DFT results

formula, space group, case, method, volume [A^3/atom], observed
Y3Pd2Au3, P-62m, -, DFT (r2SCAN), 21.2, -
PbGa2O5, Cmcm, -, DFT (r2SCAN), 12.5, -
SrB4, P4/mbm, non-spin-polarized, r²SCAN+rVV10, 11.3, -
NiSi35C36, P3m1, -, DFT (r2SCAN), 10.4, -
LaRh4Bi12, Im-3, -, r²SCAN+rVV10, 27.1, -
Sc3AuN, Pm-3m, -, DFT (r2SCAN), 16.9, -
ScNb2B6, P6/mmm, -, r²SCAN+rVV10, 9.4, -
BeAlB, F-43m, -, DFT (r2SCAN), 10.1, -
kesterite Cu2ZnSiS4, -, -, DFT (r2SCAN), 17.9, "Cu2ZnSiS4 (Pmn21): volume = 18.26 Å³/atom (296 K, diffraction)"
K2NaAu4, R-3m, -, r²SCAN+rVV10, 31.2, -
PtAuAsS2, Cmc2_1, -, DFT (r2SCAN), 20.0, -
Hf5NbSi4, P4/m, -, DFT (r2SCAN), 17.6, -
Ag2CdSiTe4, I-4, -, r²SCAN+rVV10, 31.1, -
Ga3O3(PO4), R3m, -, hybrid DFT (HSE06), 11.1, "volume = 11.06 Å³/atom (293 K, diffraction)"
Mg2CdS3, C2/m, -, r²SCAN+rVV10, 18.3, -
Sc2TeSe2, Immm, -, HSE06+D3, 25.2, -